Benchmark for C10H8N2O2 (Pc)

### Volume
| source | value | notes |
|---|---|---|
| r2SCAN+rVV10 | 8.96 Å³/atom | calculated |
| expt. | 9.66 Å³/atom | 296 K, diffraction |